Calculated properties

Ag₂PtO₃ [Cm] was studied in r2SCAN, where its magnetic moment equals 0.00 μB/atom.
Within r²SCAN+rVV10, KSrCu₂Sb₂ [P-3m1] is found to have a shear modulus μ of 25 GPa and an E of 62 GPa.
Within r2SCAN, MgAu2O4 [P21/c] is found to have a K_0 of 111 GPa.
Within r²SCAN+U, BeCrP₂O₇ [P2₁] is found to have a ΔE_f of -2.48 eV per atom.
NiGeO₃ [Pbca] was studied in r²SCAN+U, where its calculated E_g (direct) equals 2.79 eV.
Within r²SCAN, on the structure from r²SCANh, ZnMo₃Te₄ [P1] is found to have a r2SCAN electronic dielectric constant ε_∞ of 17.83.
Within r2SCAN, MnOs [Pm-3m] is found to have a mean atomic volume of 13.5 A^3/atom.
Within DD-RSH-CAM with spin-orbit coupling, RuIn3 [P42/mnm] is found to have a calculated band gap of 0.37 eV.
germanium arsenide [Cmcm] was studied in r2SCAN, where its mean atomic volume equals 21.4 A^3/atom.
Lu3Ga5O12 [Ia-3d] was studied in HSE06, where its calculated band gap equals 5.26 eV. In the lab, it shows an optical gap of 5.53 eV (295 K, absorption onset).
Sc3In5O12 [R-3] was studied in r2SCAN, where its magnetic moment equals 0.00 μB/atom.
Ni₃PdO₈ [R-3m] (temperature: 300) was studied in Boltzmann equation in r²SCAN, where its directionally averaged lattice contribution to the thermal conductivity at 300 K (DFT, r2SCAN) equals 84.1 W/mK, its lattice thermal conductivity along the least conductive direction at 300 K (BTE, r2SCAN) equals 78.96 W/mK, its highest-to-lowest directional ratio of lattice thermal conductivity κ_l at 300 K obtained by solving the BTE with r2SCAN force constants equals 1.19, its mean relative spectral width of the phonon modes at 300 K from Boltzmann transport theory at the r²SCAN level equals 0.20 % and its off-diagonal share of the lattice thermal conductivity at 300 K from r2SCAN Boltzmann transport equals 0.00 %.
Ba₃IrBi [Cmcm] was studied in r²SCAN+rVV10, where its K_0 equals 27 GPa.
MgBe₃Se₄ [P-4m2] (carriers: holes) was studied in PBEsol, with HSE06's band energies, where its mobility of holes along the most favourable axis, computed using full matrix elements equals 75 cm² V⁻¹ s⁻¹, its basal-plane hole mobility (tetragonal, trigonal or hexagonal crystal) equals 75 cm² V⁻¹ s⁻¹, its μ_h along c (tetragonal, trigonal or hexagonal) equals 50 cm² V⁻¹ s⁻¹, its product of the hole mobility and the 3/2 power of the relative DOS effective mass equals 46 cm² V⁻¹ s⁻¹, its hole transport lifetime τ_tr equals 36 fs and its thermopower magnitude at a hole density of 10¹⁸ cm⁻³ from the same model equals 430 μV K⁻¹.
Within r2SCAN, Sr₂Bi₂O₇ [Imma] is found to have a mean atomic volume of 15.2 A^3/atom.
Within HSE06, indium sulfide bromide [Pbca] is found to have a magnetic moment of 0.00 μB/atom.